[RS-DDH] lutetium orthovanadate (LuVO4) (#15), substitutional tellurium impurity at the vanadium site (Te_V), site fraction 1/4 (remark: doubtful): theoretical widest gap in the density of states around EF = 1.966 eV; vs expt.: undoped LuVO4 (I41/amd): band gap = 3.87 eV (luminescence excitation spectra)
[BEEF-vdW] Ga14CuTe19 (#146): theoretical widest gap in the density of states around EF = 0.428 eV, theoretical occupied-unoccupied gap = 0.000 eV
[r²SCAN] copper(II) selenate (CuSeO4) (#15), substitutional tantalum impurity at the selenium site (TaSe), site fraction 1/6: theoretical widest gap in the density of states around EF = 1.284 eV, theoretical occupied-unoccupied gap = 0.000 eV
[HSE06] BaSr2GaO4F (#140), substitutional lead impurity at the gallium site (PbGa), site fraction 1/4: theoretical widest gap in the density of states around EF = 2.096 eV, theoretical occupied-unoccupied gap = 1.446 eV, net spin magnetization integrated over the cell = 1 μB, largest local magnetic moment (spin contribution) = 0.171 μB
[HSE06] nickel selenate (NiSeO4) (#63), substitutional niobium impurity at the selenium site (NbSe), site fraction 1/6: theoretical widest gap in the density of states around EF = 2.649 eV, theoretical occupied-unoccupied gap = 0.687 eV, net spin magnetization integrated over the cell = 11 μB, largest local magnetic moment (spin contribution) = 1.742 μB
[HSE06] CrAlSe3 (#36), neutral selenium-on-aluminum antisite defect (SeAl), supercell size: 30 atoms (remark: doubtful: the moment doesn't fit the electron count, so bands are partly filled on this k-mesh): theoretical widest gap in the density of states around EF = 0.303 eV, theoretical occupied-unoccupied gap = 0.000 eV, net spin magnetization integrated over the cell = 18 μB, largest local magnetic moment (spin contribution) = 3.222 μB
[r²SCAN0] spinel nickel germanate: theoretical widest gap in the density of states around EF = 4.996 eV, theoretical occupied-unoccupied gap = 4.996 eV, largest local magnetic moment (spin contribution) = 1.774 μB; vs expt.: ordered moment = 2.2 μB (cubic, for Ni, 4.2 K)
[HISS] Cs2CuAuBr6 (I4/mmm), K substituting for Cs, 1 in 8: theoretical widest gap in the density of states around EF = 2.238 eV, theoretical occupied-unoccupied gap = 1.938 eV
[r²SCAN] Ga4P3Sb (#1): theoretical widest gap in the density of states around EF = 0.683 eV, theoretical occupied-unoccupied gap = 0.683 eV
[WC] zirconium diiodide (ZrI2), atomically thin sheet: theoretical widest gap in the density of states around EF = 0.408 eV, theoretical occupied-unoccupied gap = 0.408 eV
[PBEsol] Ga4Al3As7 (#44), neutral aluminum-on-gallium antisite defect (AlGa) (site 1 of 4), supercell size: 28 atoms: theoretical widest gap in the density of states around EF = 1.036 eV, theoretical occupied-unoccupied gap = 1.036 eV
[HSE06] Rb4SSe (#166), neutral vacant sulfur site (VS), supercell size: 24 atoms (remark: doubtful): theoretical widest gap in the density of states around EF = 1.865 eV, theoretical occupied-unoccupied gap = 0.830 eV
[DSH] SrMg5P4 (#164), neutral vacant phosphorus site (VP) (4-fold site), supercell size: 40 atoms (remark: doubtful: the k-mesh, or the interpolation on it, may be too coarse): theoretical widest gap in the density of states around EF = 0.851 eV, theoretical occupied-unoccupied gap = 0.311 eV, net spin magnetization integrated over the cell = 1 μB, largest local magnetic moment (spin contribution) = 0.029 μB
[HISS] Ti5Pt3Ni2Ge5 (#5): theoretical widest gap in the density of states around EF = 1.033 eV, theoretical occupied-unoccupied gap = 1.033 eV
[GW (G0W0 from r²SCAN)] Rb2TaSCl5 (#107), substitutional nitrogen impurity at the sulfur site (NS), site fraction 1/4 (remark: doubtful): theoretical widest gap in the density of states around EF = 2.843 eV
[HSE06] CaO4Cl2, neutral vacant calcium site (VCa) in a sheet, supercell size: 28 atoms: theoretical widest gap in the density of states around EF = 3.959 eV, theoretical occupied-unoccupied gap = 0.000 eV, net spin magnetization integrated over the cell = 2 μB, largest local magnetic moment (spin contribution) = 0.080 μB
[DD-RSH-CAM] Zn2SSe (Pm), neutral S-on-Se antisite (site 3 of 3), 24-atom cell: theoretical widest gap in the density of states around EF = 3.344 eV, theoretical occupied-unoccupied gap = 3.344 eV
[r²SCAN] cesium copper tribromide (CsCuBr3) (#139): theoretical widest gap in the density of states around EF = 2.578 eV, theoretical occupied-unoccupied gap = 0.173 eV; vs expt.: CsCuBr3 (orthorhombic, face-sharing octahedral dimers, C2221): band gap = 1.8 eV (powder, 300 K, diffuse reflectance UV-Vis)
[HISS] Mg3WO6 (#148): theoretical widest gap in the density of states around EF = 5.586 eV, theoretical occupied-unoccupied gap = 5.586 eV
[HSE06] CrFCl2 (Immm): theoretical widest gap in the density of states around EF = 3.771 eV, theoretical occupied-unoccupied gap = 3.771 eV, largest local magnetic moment (spin contribution) = 2.582 μB
[LC-ωPBE] Se36S17I (#5) (remark: doubtful): theoretical widest gap in the density of states around EF = 4.910 eV, theoretical occupied-unoccupied gap = 4.910 eV
[HSE06] GeSiN2O (#7), substitutional phosphorus impurity at the nitrogen site (PN) (site 1 of 4), site fraction 1/16: theoretical widest gap in the density of states around EF = 3.491 eV, theoretical occupied-unoccupied gap = 3.491 eV
[rev-vdW-DF2] MgPb4Se5 (#12): theoretical widest gap in the density of states around EF = 0.287 eV, theoretical occupied-unoccupied gap = 0.287 eV
[PBEsol] Ga3Al4P2As5 (#119): theoretical widest gap in the density of states around EF = 1.210 eV, theoretical occupied-unoccupied gap = 1.210 eV